First-principles data

## CuPt-ordered Ga<sub>2</sub>AsSb (R3m), (11-20) slab, d<sub>slab</sub> = 6.4 Å
GGA-PBE results
electron affinity χ: 4.61 eV

## scandium silver germanide ScAgGe, (10-10)-oriented film, film thickness ~8 Å, plane indexed on the ordered lattice
LDA results
remark: doubtful
E<sub>vac</sub> − E<sub>F</sub>: 4.07 eV

## 3R-CuRhO<sub>2</sub>, (10-10) slab, d<sub>slab</sub> = 3.5 Å
SCAN results
E<sub>vac</sub> − E<sub>F</sub>: 5.64 eV

## Cd<sub>2</sub>GeSiO<sub>6</sub> (R3)
r²SCAN+D3(BJ) results
calculated width of the largest electronic gap close to E<sub>F</sub>: 2.807 eV
calculated energy gap between occupied and unoccupied states: 2.807 eV

## Nb2AlC MAX phase (P63/mmc), (10-10) surface, 8.1 Å film
SevenNet-0 (machine-learned potential) results
γ<sub>surf</sub>: 2.62 J m⁻²

## W<sub>2</sub>MoS<sub>3</sub>O<sub>6</sub> (Cmmm)
GGA-PBEsol results
remark: doubtful: the cell and its end members may not have kept one structure
ΔH<sub>mix</sub> relative to W<sub>2</sub>MoO<sub>9</sub> (Cmmm) and W<sub>2</sub>MoS<sub>9</sub> (Cmmm): 225.1 meV/atom

## AlP (I-4m2), Pb substituting for Al, under -0.8% of biaxial strain in the (001) plane, 6.25% Pb
GGA-PBE results
net spin magnetic moment per cell: 0.926 μB
largest on-site spin moment: 0.094 μB

## PbSb2O6-type CaSb<sub>2</sub>O<sub>6</sub> (P-31m), (11-20) slab, d<sub>slab</sub> = 8.0 Å
r²SCAN+D4 results
valence band maximum below the vacuum level: 7.45 eV

## InGaNAs (R3m), (11-20) slab, d<sub>slab</sub> = 3.6 Å
LDA results
calculated band gap E<sub>g</sub>: 1.34 eV

## CaMn2Ge2 (I4/mmm)
GGA-PBEsol results
atomic volume: 16.8 Å^3/atom
measured: volume = 18.92 Å³/atom (diffraction)

## TaNb<sub>2</sub>Si<sub>9</sub>C<sub>12</sub> (P31m)
SevenNet-l3i5 (machine-learned potential) results
Hill-averaged shear modulus G<sub>H</sub>: 89.87 GPa
isotropic Young's modulus in the Voigt–Reuss–Hill (VRH) scheme: 233.2 GPa
ω<sub>max</sub>(Γ) of the simulation cell: 814.3 1/cm
ΔH<sub>mix</sub> relative to TaSi<sub>3</sub>C<sub>4</sub> (P3m1) and NbSi<sub>3</sub>C<sub>4</sub> (P3m1): -0.755 meV/atom
ν (Hill average): 0.298
longitudinal acoustic velocity (polycrystalline average): 8.186 km/s

## In2Al3P4As (Imm2)
PET-OMat-S (machine-learned potential) results
bulk modulus K: 70 GPa

## AlIn<sub>2</sub>P<sub>2</sub>As (I-4m2)
GGA-PBE results
calculated width of the largest electronic gap close to E<sub>F</sub>: 0.648 eV
calculated energy gap between occupied and unoccupied states: 0.648 eV

## Ru, (111)-oriented film, approximately 11 Å thick
GGA-PBEsol results
E<sub>vac</sub> − E<sub>F</sub>: 5.05 eV

## Pd
EAM (force field) results
ν (Hill average): 0.383
longitudinal acoustic velocity (polycrystalline average): 4.659 km/s
polycrystalline shear wave velocity: 2.028 km/s
θ<sub>D</sub>^el: 278.2 K
measured: Poisson's ratio = 0.39 (polycrystal, 295 K), longitudinal speed of sound = 4.68 km/s, transverse speed of sound = 1900 m/s (fcc), Debye temperature = 274 K (compiled low-temperature limit)

## demicheleite-(I) (BiSI), (010) slab, d<sub>slab</sub> = 4.2 Å
PET-MAD-S 1.6 (machine-learned potential) results
γ<sub>surf</sub>: 0.17 J m⁻²

## CuSeS (Pmn2<sub>1</sub>)
PET-OMAD-S (machine-learned potential) results
ΔE<sub>f</sub>: -0.14 eV/atom

## hexagonal CdTe, In<sub>Cd</sub>, 1 out of 18
GGA-PBE results
unit-cell edge length a: 4.702 Å
unit-cell parameter c: 7.660 Å
⟨d<sub>NN</sub>⟩ (dopant site, 4-fold coordination): 2.950 Å
ΔV/V (per-atom volumes): 1.081 %

## SiGe<sub>3</sub>O<sub>8</sub> (P3m1)
GGA-PBE results
remark: doubtful: it includes the strain energy of another functional's geometry
ΔE<sub>f</sub>: -1.67 eV/atom

## indium gallium sulfide In<sub>3</sub>GaS<sub>4</sub> (P3m1), Pb<sub>In</sub> (site 3 of 3), 1 out of 12
MACE-MPA-0+D3(BJ) (machine-learned potential) results
ΔE<sub>sub</sub>: 1.25 eV

## alpha-quartz GeO<sub>2</sub>
rigid-ion Morse (force field) results
atomic volume: 16.6 Å^3/atom
measured: volume = 13.53 Å³/atom (diffraction)

## Ag-Cu-Al compound Ag<sub>2</sub>CuAl<sub>2</sub> (Immm), (010) slab, d<sub>slab</sub> = 3.9 Å
GGA-PBE results
γ<sub>surf</sub>: 1.05 J m⁻²

## rock salt NaBr (Fm-3m), (110) slab, d<sub>slab</sub> = 6.3 Å
LDA results
valence band maximum below the vacuum level: 5.92 eV

## R-Nb<sub>2</sub>O<sub>5</sub>, Ru<sub>Nb</sub>, 12.5% Ru-doped
vdW-DF-cx results
calculated energy gap between occupied and unoccupied states: 0.056 eV

## Sn<sub>2</sub>GeS<sub>2</sub>Se<sub>4</sub> (Cm), two-dimensional structure, thickness of 2 layers
r²SCAN+D3(BJ) results
remark: doubtful
valence band maximum below the vacuum level: 5.95 eV

## indium gallium arsenide InGa<sub>2</sub>As<sub>3</sub> (Imm2), (100) slab, d<sub>slab</sub> = 4.1 Å
HSE06@PBE results
calculated E<sub>g</sub>^dir: 2.321 eV

## Bi3SbS3Te3, neutral S vacancy (next to 4 Bi and 2 Sb) in a sheet, 20-atom cell
HSE06@PBE results
remark: doubtful
electron affinity χ: 4.26 eV

## ZrSeTe (P-3m1), two-dimensional structure, 1L
LDA results
cleaving energy: 0.24 J m⁻²

## ZnAl2S4 (I-4), Ge substituting for Al (site 1 of 2), 10% Ge
r²SCAN results
unit-cell edge length a: 5.327 Å
unit-cell parameter c: 10.38 Å
⟨d<sub>NN</sub>⟩ (dopant site, 4-fold coordination): 2.407 Å
ΔV/V (per-atom volumes): 1.083 %

## fluorite CdF<sub>2</sub>, (111) slab, d<sub>slab</sub> = 6.2 Å
r²SCAN results
valence band maximum below the vacuum level: 8.60 eV
measured: CdF2 (Fm-3m): ionisation energy = 11.7 eV (photoemission threshold, UPS)

## cesium strontium chloride CsSrCl<sub>3</sub> (Cmcm)
GGA-PBE results
remark: doubtful
m<sub>h</sub>* (harmonic average over directions): 1.811 mₑ

## chalcopyrite CuGaSe2 (I-42d), (110) surface, 7.9 Å film
MS2 results
electron affinity χ: 3.86 eV
measured: CuGaSe2 (I-42d): electron affinity = 4 eV